Calculated properties

Formula & Symmetry & System & Method & Volume [Å³/atom] & experimental value \\
\hline
GeSi5C5Sn & P3m1 & -1% biaxial strain in the (0001) plane & GGA-PBE & 12.6 & - \\
BaSnHfZrO6 & R3m & - & GGA-PBE & 15.0 & - \\
NiAlF5 & C2/m & - & GGA-PBEsol & 11.3 & - \\
Cr3S4-type Co3Se4 & - & - & PET-OMat-S (machine-learned potential) & 16.1 & volume = 16.29 Å³/atom (diffraction) \\
SnSi6C3 & Cm & at 3 GPa & GFN1-xTB (tight binding) & 14.0 & - \\
orthorhombic InO4Sb3Se2 & Amm2 & at 4 GPa & GGA-PBEsol & 15.8 & - \\
trigonal Al2C4Ta3Ti3 & P3m1 & +0.5% biaxial strain in the (10-10) plane & GGA-PBEsol & 12.8 & - \\
tetragonal Pb2SeTe & P-4m2 & - & rev-vdW-DF2 & 45.5 & - \\
monoclinic CN2Ta2W & Pm & - & PET-OMat-S (machine-learned potential) & 11.5 & - \\
cubic BrF6K2Pb & Fm-3m & - & LDA & 20.1 & - \\
trigonal Ca2ClP & P3m1 & - & LDA & 27.0 & - \\
trigonal Cu3NiPt2 & P-3m1 & -1% biaxial strain in the (0001) plane & MACE-MPA-0 (machine-learned potential) & 13.2 & - \\